1. KMgAgTe₂ (space group I4̄m2, tetragonal): r2SCAN atomic volume 31.1 Å³ per atom
2. 1T-PtSe₂ (space group P3̄m1, trigonal), +1.5% [112̄0] uniaxial strain: r2SCAN+D3(BJ) atomic volume 20.9 Å³ per atom [experiment: unstrained PtSe2 (P-3m1): volume = 20.18 Å³/atom (diffraction)]
3. ordered Cd₀.₄Zn₀.₆O (space group Cm, monoclinic), -1.2% [100] uniaxial strain: HSE06 atomic volume 13.4 Å³ per atom
4. IBr (space group P2₁/c, monoclinic), at p = 3 GPa: HSE06+D3(BJ) atomic volume 30.6 Å³ per atom
5. FePdPt₂ (space group P4/mmm, tetragonal), -0.75% [110] uniaxial strain: r2SCAN atomic volume 14.6 Å³ per atom
6. TaPt (space group Cmcm, orthorhombic), +3% isotropic strain within the (010) plane: LDA atomic volume 16.5 Å³ per atom
7. BaZrIr (space group P4/nmm, tetragonal): BLYP (remark: doubtful: it relaxed to a cell whose proportions differ from the given one's by over 8%) atomic volume 31.4 Å³ per atom
8. CsRb₂InBr₄ (space group P2/m, monoclinic), +3.6% [010] uniaxial strain: r2SCAN atomic volume 42.4 Å³ per atom
9. Tl₂H₂I₃Br (space group Fmm2, orthorhombic): PBEsol atomic volume 30.6 Å³ per atom
10. K2GeSeTe (space group P21/m): PBEsol atomic volume 35.1 Å³ per atom
11. YFe₂Al₂C (space group P4/mmm, tetragonal): PBEsol atomic volume 13.4 Å³ per atom
12. MoPt₂ (space group Immm, orthorhombic), +1.6% isotropic strain within the (100) plane: LDA atomic volume 15.0 Å³ per atom [experiment: unstrained MoPt2 (Immm): volume = 15.06 Å³/atom (diffraction)]
13. HfPt₅ (space group Cmmm, orthorhombic): HSEsol atomic volume 15.4 Å³ per atom
14. PN2F5 (space group P1): HSE06+D3(BJ) atomic volume 17.2 Å³ per atom
15. Ti₅MoCN₅ (space group P3m1, trigonal): HSE03 atomic volume 9.5 Å³ per atom
16. ordered Cd₀.₅Hg₀.₅Te (space group Pmn2₁, orthorhombic): PBEsol atomic volume 34.4 Å³ per atom
17. In₅Ga₂P₅As₂ (space group R3m, rhombohedral), at p = 3 GPa: SevenNet-0 (machine-learned potential) atomic volume 24.4 Å³ per atom
18. TaMo5 (space group P2/m), -1% uniaxial strain along [100]: PBEsol (remark: doubtful: it relaxed to a cell whose proportions differ from the given one's by over 8%) atomic volume 15.6 Å³ per atom
19. ordered Mg₀.₅Hg₀.₅S₀.₇₅Te₀.₂₅ (space group Cmmm, orthorhombic): MS-PBEl atomic volume 21.9 Å³ per atom
20. hexagonal MoSi₂: HSE06 atomic volume 13.2 Å³ per atom [experiment: MoSi2 (I4/mmm): volume = 13.42 Å³/atom (diffraction)]
21. Fe2P2O7 (space group C2/m): PBEsol atomic volume 10.9 Å³ per atom [experiment: Fe2P2O7 (P21/c): volume = 11.11 Å³/atom (298 K, diffraction)]
22. Na₃TeO₄Cl (space group P4̄3m, cubic): r2SCAN atomic volume 17.7 Å³ per atom
23. ordered Sc₀.₅Al₀.₅N (space group P4/mmm, tetragonal), at p = 3 GPa: r2SCAN atomic volume 9.9 Å³ per atom
24. MgCdSe2 (space group Pmc21): PET-OMAD-S+D3(BJ) (machine-learned potential) atomic volume 26.3 Å³ per atom
25. ordered In₀.₂Ga₀.₂Al₀.₆N (space group Imm2, orthorhombic): PET-OMat-S (machine-learned potential) atomic volume 11.8 Å³ per atom
26. Ti₃CoRh₂ (space group P4/mmm, tetragonal): PET-OMat-S (machine-learned potential) atomic volume 14.4 Å³ per atom
27. ordered Mg₀.₄Zn₀.₆Se (space group R3m, rhombohedral): PET-MAD-S 1.6 (machine-learned potential) atomic volume 24.1 Å³ per atom
28. 1T-SiTe₂: rVV10 atomic volume 28.7 Å³ per atom
29. ordered Zn₀.₂₅Hg₀.₇₅S₀.₇₅Se₀.₂₅ (space group R3m, rhombohedral): Stillinger-Weber (force field) atomic volume 24.3 Å³ per atom
30. YGaN₂ (space group P2/m, monoclinic): r2SCAN0 atomic volume 12.0 Å³ per atom
31. Mg2Si (space group Fm-3m), -3.6% uniaxial strain along [001]: PBEsol+D3(BJ) atomic volume 19.9 Å³ per atom [experiment: unstrained Mg2Si (Fm-3m): volume = 21.34 Å³/atom (diffraction)]
32. AlBP₂ (space group R3m, rhombohedral), at p = 4.5 GPa: PBEsol atomic volume 15.2 Å³ per atom